DFT results

formula & symmetry & system & measured & method & remark & result \\
\hline
AlCdN$_{3}$Si & P2$_{1}$ & -3% (100) biaxial strain & - & HSE06 & - & lattice constant a 5.613 angstrom; unit-cell edge length b 4.898 angstrom; cell parameter along the c axis 5.630 angstrom; ρ 5.330 g/cc; average nearest-neighbor distance 1.830 angstrom; distance from aluminum to the closest atom in its first coordination shell 1.834 angstrom \\
Ta2WRu & F-43m & - & - & r2SCAN & without LO-TO splitting & top zone-centre optical mode 199 cm-1 \\
Hg$_{2}$MgTe$_{4}$Zn & R3m & - & - & PBEsol & - & formation enthalpy -0.36 eV per atom \\
kotulskite (PdTe) & - & -1.2% [1$\bar{1}$00] uniaxial strain & - & r2SCAN & - & lowest zone-centre optic mode frequency (negative when imaginary) 71.80 cm-1 \\
ScPt6In & P4/mmm & - & - & PET-OMat-S (machine-learned potential) & - & bulk modulus K 189 GPa \\
CdMg$_{4}$O$_{6}$Zn & P2/m & - & - & PBEsol & - & V/N 10.1 Å^3/atom \\
As$_{2}$CsF$_{8}$Rb & C2 & - & - & r2SCAN & - & V/N 20.0 Å^3/atom \\
FeLiO$_{6}$Sn$_{2}$ & R3 & - & - & OFR2 & not the ground state & V/N 11.1 Å^3/atom \\
AgBaMg$_{2}$Zn & I4mm & - & - & r2SCAN & - & bulk resistivity at room temperature 22.9 μΩ-cm \\
delafossite CuGaO2 & R-3m & at 2.5 GPa & CuGaO2 (rhombohedral delafossite, R-3m) at ambient pressure: highest zone-centre phonon 729 cm⁻¹ (Raman spectroscopy) & r2SCAN & without LO-TO splitting & top zone-centre optical mode 738 cm-1 \\
GeTi$_{2}$ & P6$_{3}$/mmc & - & - & PET-OMat-S (machine-learned potential) & - & lowest zone-centre optic mode frequency (negative when imaginary) 128.3 cm-1 \\
AlB$_{2}$GaSb$_{4}$ & Pmm2 & +3% (001) biaxial strain & - & r2SCAN & - & lowest zone-centre optic mode frequency (negative when imaginary) 72.07 cm-1 \\